First-principles data

Zn3HgS2Se2 [Cm] by Stillinger-Weber (force field) (remark: without LO-TO splitting) => top optical phonon 434 cm-1
SrCo2As2 [I4/mmm], +4.5% shear strain between [001] and [110] by r²SCAN => density of states within about 0.2 eV of the Fermi level 0.555 states/eV per atom, spin polarisation near the Fermi level 21.79 %, largest spin moment on one atom 0.626 μB
cubic lanthanum oxide [Ia-3], (111) plane strained biaxially by +1.6% by r²SCAN => static permittivity 18.3; vs experiment: La2O3 (Ia-3): static permittivity 17 (film, electrical measurement)
yttrium indium fluoride (YInF₆) [P4/mmm], (110) plane strained biaxially by +1.5% by LDA => energy relative to the unstrained cell 2.925 meV/atom, mean in-plane stress, positive in tension 1.970 GPa
β-molybdenum digermanide, (001) plane strained biaxially by -1% by PBEsol (remark: without LO-TO splitting) => top optical phonon 268 cm-1
cesium titanium sulfide (Cs₄Ti₂S₅) [Cm] by PBEsol => density 3.018 g/cm³, mean distance to the nearest neighbour 2.681 Å, lattice constant a 12.06 Å, lattice constant b 8.151 Å, lattice constant c 9.294 Å, β of the conventional cell 108.5 °
indium gallium scandium nitride (In₄GaScN₆) [Cm] by optB88-vdW => calculated smallest direct gap 0.902 eV
TaSiC2 [P3m1], +0.75% biaxial strain in the (0001) plane by MACE-MPA-0 (machine-learned potential) => volume 12.4 Å³/atom
yttrium scandium nitride (YSc₄N₅) [I4/m], (110) plane strained biaxially by +2% by PBEsol => volume 12.2 Å³/atom
strontium calcium titanium oxide (SrCaTi₂O₆) [I-42m], uniaxial [110] strain of -1% by r²SCAN => energy relative to the unstrained cell 1.091 meV/atom, uniaxial stress, positive in tension -2.746 GPa
AgSb₂GaSe₅ [P3m1] by optB88-vdW => calculated band gap 0.00 eV
MoSiC₂ [P3m1] by PBEsol => lowest optical phonon at the zone centre (negative if imaginary) 85.49 cm⁻¹
fluorite-type tin dioxide [Fm-3m] by revPBE => density of states within about 0.2 eV of the Fermi level 0.032 states/eV per atom
Ca₃TiCBi₂ [P-6m2] by r²SCAN => volume 26.0 Å³/atom
bismuth aluminum oxide (BiAlO₃) [R3m] by LDA => mean electron mass 0.25 m_e
zinc indium oxide (Zn₂In₂O₅) [P6₃/mmc], (0001) plane strained biaxially by +2% by PBEsol => volume 13.2 Å³/atom
InGaAlSb3 [P3m1] by PBE (remark: doubtful) => elastic constant C44 21.82 GPa, Poisson's ratio (Hill average) 0.278, Vickers hardness (empirical estimate) 3.361 GPa, longitudinal speed of sound in a polycrystal 3.824 km/s, transverse speed of sound in a polycrystal 2.119 km/s, elastic Debye temperature 220.9 K
PtH4 [I41md], +2% biaxial strain in the (001) plane by PET-OMAD-S (machine-learned potential) (remark: without LO-TO splitting) => top optical phonon 2240 cm-1
nickel cobalt telluride (NiCo₂Te₄) [Fd-3m] by PBEsol => Poisson's ratio (Hill average) 0.321, longitudinal speed of sound in a polycrystal 4.429 km/s, transverse speed of sound in a polycrystal 2.276 km/s, elastic Debye temperature 278.4 K
CoAg2Cu [Pmm2], +1.5% biaxial strain in the (001) plane by PBEsol => density of states within about 0.2 eV of the Fermi level 0.990 states/eV per atom, spin polarisation near the Fermi level -70.11 %, largest spin moment on one atom 1.645 μB, energy relative to the unstrained cell 3.912 meV/atom, mean in-plane stress, positive in tension 3.018 GPa
anatase-type zirconia by LDA => density 4.883 g/cm³, mean distance to the nearest neighbour 2.054 Å, lattice constant a 3.976 Å, lattice constant c 10.60 Å, shortest distance from Zr to another atom 2.054 Å; vs experiment: ZrO2 (phase not stated): density 5.82 g/cm³ (300 K)
Ca₃TiCAs₂ [P-6m2] by SevenNet-l3i5 (machine-learned potential) (remark: not the ground state; without LO-TO splitting) => top optical phonon 476 cm-1
Rh3Si2 [P-3m1], +2% biaxial strain in the (0001) plane, other dimensions held by PBEsol => calculated band gap 0.00 eV
magnesium cadmium telluride (MgCdTe₂) [P4/mmm], uniaxial [001] strain of -1% by PET-OMAD-S (machine-learned potential) => volume 26.2 Å³/atom
K₂Li₈NbSbO₁₀ [P1] by PBEsol => energy of formation -2.10 eV/atom
In₂PSb [P-4m2] by PBE (remark: doubtful) => elastic constant C44 29.49 GPa, Poisson's ratio (Hill average) 0.292, Vickers hardness (empirical estimate) 3.336 GPa, longitudinal speed of sound in a polycrystal 3.845 km/s, transverse speed of sound in a polycrystal 2.085 km/s, elastic Debye temperature 219.9 K
Zr3GeO8 [P4/mmm] by rigid-ion Morse (force field) => volume 10.6 Å³/atom; vs experiment: Zr3GeO8 (I-42m): volume 10.91 Å³/atom (diffraction)
titanium chromium nitride (Ti₄CrN₅) [R-3m], at 12 GPa by WC => net moment 0.20 μB/atom
barium zirconium titanium oxide (Ba₂ZrTiO₆) [P4/mmm], uniaxial [110] strain of -2% by rigid-ion Morse (force field) => volume 13.7 Å³/atom
BiSBr, sheet, +0.75% biaxial strain in its plane by PBE (remark: without LO-TO splitting) => top optical phonon 234 cm-1
Fe2Pt3Ni3 [P-4m2], -2% biaxial strain in the (001) plane by PBE => net moment 1.18 μB/atom
C54 TiSi2 [Fddd], at 6 GPa by PET-MAD-S 1.6 (machine-learned potential) => lowest optical phonon at the zone centre (negative if imaginary) 205.2 cm⁻¹